Simulation summary

HSE06 gives MnZr3O (space group Pm-3m) a volume of 18 Å³/atom.
MACE-MPA-0 (machine-learned potential) gives AgCsC2 (space group P4_2/mmc) a volume of 30 Å³/atom.
Experimentally, GaAs (F-43m) has a volume of 22.59 Å³/atom (diffraction). PET-OMat-S (machine-learned potential) gives GaAs a volume of 24 Å³/atom.
PBEsol predicts that InScN2 (space group I-42d) has a volume of 15 Å³/atom.
EAM (force field) gives CoCu3 (space group Pm-3m) a volume of 12 Å³/atom.
PBEsol predicts that BaPt4Cd (space group F-43m) (-1% biaxial strain in the (001) plane) has a volume of 19 Å³/atom.
LDA gives ZnMg3Se2Te2 (space group R3m) a volume of 28 Å³/atom.
mBEEF predicts that YLiSe2 (space group I4_1/amd) has a volume of 23 Å³/atom.
As measured, BaSiN2 (Cmce) has a volume of 15.09 Å³/atom (150 K, diffraction). r2SCAN gives BaSiN2 (space group I-42d) a volume of 14 Å³/atom.
MACE-MPA-0 (machine-learned potential) gives WTa2SiC4 (space group P3m1) (-0.8% biaxial strain in the (0001) plane) a volume of 13 Å³/atom.
HSE06 gives In2AlGaTe4 (space group Cm) a volume of 32 Å³/atom.
BLYP gives YBaNO (space group P4/mmm) a volume of 19 Å³/atom.